Computed values

Formula  Space group  System  Method  Remark  Result  experiment
Re3MoO12  Cmmm, orthorhombic  -  PET-OMat-S (machine-learned potential)  without LO-TO splitting  maximum zone-center phonon frequency (no LO-TO splitting) 881 1/cm  -
NaCuNb2O6  R3, rhombohedral  -  AM05  -  average volume per atom 11.4 Å3/atom  -
PtNi2  I4/mmm, tetragonal  -  r2SCAN meta-GGA  -  electronic DOS in a window of about ±0.2 eV centered on the Fermi energy 1.173 states/eV per atom; average band velocity magnitude at EF 3.410 10⁵ m/s; spin polarization P close to the Fermi level -70.72 %; highest spin moment of any atom 0.883 Bohr magnetons  -
ZrSi2O6  C222  -  GGA-PBE  -  CBM effective mass 0.70 m₀  -
germanium (Ge)  -  two-dimensional structure  BLYP  -  work function Φ 4.46 eV  -
cubic cesium lead fluoride  Pm-3m, cubic  [111] axis strained uniaxially by +0.5%  MACE-MPA-0 (machine-learned potential)  -  average volume per atom 23.7 Å3/atom  unstrained CsPbF3 (Pm-3m): volume 22.12 Å³/atom (diffraction)
RuIr  P4/mmm, tetragonal  ε_biax = +2.25% in the (001) plane  GGA-PBEsol  -  a-axis lattice constant 2.744 Å; cell parameter along the c axis 3.737 Å; calculated density 17.31 g/cm^3; mean nearest-neighbour (NN) spacing 2.694 Å; shortest bond length from Ru to its first coordination sphere 2.694 Å; first-shell Ru bond distance (max.) 2.744 Å  -
Mg2SiGeN4  Pc, monoclinic  ε_biax = +1.5% in the (010) plane  MACE-MPA-0 (machine-learned potential)  -  average volume per atom 11.7 Å3/atom  -